Task: estimate the r²SCAN result for Al2Ga3InAs6 (space group P3m1, trigonal) (+0.5% biaxial strain parallel to (11-20)).
Answer: volume 23.9 Å³/atom

Task: estimate the PW91 result for NiCo2Ru3 (space group P4/mmm, tetragonal) (cell parameters taken from Fe3Co2Ni).
Answer: density of states within about 0.2 eV of the Fermi level 1.471 states/eV per atom, spin polarisation near the Fermi level -44.78 % and largest spin moment on one atom 1.299 μB

Task: estimate the r²SCAN result for hcp Y (space group P63/mmc).
Answer: lowest optical phonon at the zone centre (negative if imaginary) 86.56 cm⁻¹

Task: estimate the PBE result for NiLiO6Cl (space group P312, trigonal) (-1% biaxial strain parallel to (11-20)).
Answer: mean electron effective mass 2.63 m_e

Q: What does PBE give for TaN (tantalum nitride) (space group P63mc, hexagonal)?
A: The density is 12.30 g/cm³, the mean distance to the nearest neighbour is 1.980 Å, the lattice constant a is 3.153 Å, the lattice constant c is 6.111 Å and the mean distance from the Ta site to its 4 nearest neighbours is 2.081 Å.
Experimentally, TaN (phase not stated) has a density of 13.7 g/cm³ (bulk).

Task: estimate the revPBE result for SnHf2Sr3O9 (space group P-3m1, trigonal).
Answer: volume 14.5 Å³/atom

Task: estimate the PBE result for PbSb2O6 (lead metaantimonate) (space group R-3m, rhombohedral) (pressurized to 4.5 GPa).
Answer: volume 13.0 Å³/atom
When PbSb2O6 (P-31m) at ambient pressure is measured, the volume is 14.54 Å³/atom (diffraction).

Task: estimate the PBEsol result for Li3Pt (space group Fm-3m) (remark: without LO-TO splitting).
Answer: highest zone-center phonon frequency 412 cm-1